DFT results

With PBE0, we obtain for cubic niobium monocarbide an isotropic shear modulus of 236 GPa, an isotropic modulus of elasticity E of 573 GPa, an isotropic Poisson's ratio of 0.215, a C11 of 755 GPa, a C12 of 124 GPa and a C13 of 124 GPa. In the lab, NbC (Fm-3m) shows a shear modulus of 198 GPa (room-temperature experiment of Brown et al. 1966), a Young's modulus of 580 GPa, a Poisson's ratio of 0.21 (fcc), a C11 of 620 GPa (rock salt, single crystal) and a C12 of 200 GPa (rock salt, single crystal).
With optB86b-vdW, we obtain for Nowotny–Juza CdLiP a calculated minimum direct energy gap of 0.61 eV. In the lab, CdLiP (F-43m) shows a band gap of 1.3 eV (half-Heusler).